Computed values

compound	symmetry	system	method	remark	V/N [A^3/atom]	experimental value
Ga4AlN4Sb	R3m	-	PBEsol	-	14.0	-
rhombohedral Sb2GaP3	R3, No. 146	-	HSE06	-	25.2	-
ZrIn2Al	I4/mmm	-	PET-OMat-S (machine-learned potential)	-	21.0	-
MgCN2	P63/mmc	at 1.5 GPa	PBEsol	-	10.7	-
cubic KZnF3	-	-	HSE06	-	13.6	volume = 13.29 Å³/atom (diffraction)
HgTe	F-43m	-	r2SCAN+D3(BJ)+SOC	-	34.5	volume = 34.01 Å³/atom (diffraction)
trigonal Li3O	P-31m, No. 162	-	r2SCAN+SOC	-	14.7	-
Na4AuHCl2	P2/m	-	PBEsol	-	21.8	-
triclinic Au4S4I3Br	P1, No. 1	-	HSE06+D3(BJ)	-	26.0	-
orthorhombic CuInSSe	I212121, No. 24	uniaxial [001] strain of -0.75%	CHGNet 0.3.0 (machine-learned potential)	-	23.5	-
orthorhombic MgZnO2	Pmn21, No. 31	(001) biaxial strain, ε = -0.8%	PBEsol	-	12.3	-
monoclinic ZrWS4	Cm, No. 8	-	GFN1-xTB (tight binding)	doubtful: it relaxed to a cell whose proportions differ from the given one's by over 8%	18.9	-